DFT results

Sn4GeSe6 (C2/m, no. 12) by DFT-r2SCAN → heat of formation -0.35 eV per atom
Cd2Mg2SeTe3 (R3m, no. 160) by SCAN → calculated bandgap 1.46 eV
ordered Ti0.5Hf0.5 (Pmma, no. 51) by DFT (LDA) → density of states within about 0.2 eV of the Fermi energy 1.130 states/eV per atom, Fermi-surface average of vF 2.590 10⁵ m/s
LaScO3 (P-6m2, no. 187) by vdW-DF3-opt2 → calculated bandgap 1.44 eV; vs lab value: LaScO3 (Pnma): band gap 6.0 eV (onset of optical conductivity)
Ti2MoPt (P4/mmm, no. 123) by DFT-HSE06 → calculated bandgap 0.00 eV
two-layer pseudowollastonite (CaSiO3), -1.2% [001] uniaxial strain by DFT-r2SCAN → energy relative to the unstrained structure 0.721 meV atom⁻¹, applied uniaxial stress (σ > 0 for tension) -1.443 GPa
CsKNa2Te2 (P4mm), +1.2% biaxial strain in the (110) plane by PET-OMat-S (machine-learned potential) → volume per atom 39.6 A^3/atom
Pd2B (Pnnm, no. 58), -1% [001] uniaxial strain by PBEsol+SOC → density of states within about 0.2 eV of the Fermi energy 0.274 states/eV per atom